Simulation summary

In experiments on Rh (Fm-3m), the volume is 13.75 Å³/atom (diffraction). We ran HSE06+D3 on face-centered cubic rhodium and found that its mean atomic volume is 13.0 Å^3/atom.
In the lab, NbSbO4 (Pna21) shows a volume of 13.47 Å³/atom (diffraction). We ran B3LYP on NbSbO$_4$ (Pna2$_1$) and found that its mean atomic volume is 14.3 Å^3/atom.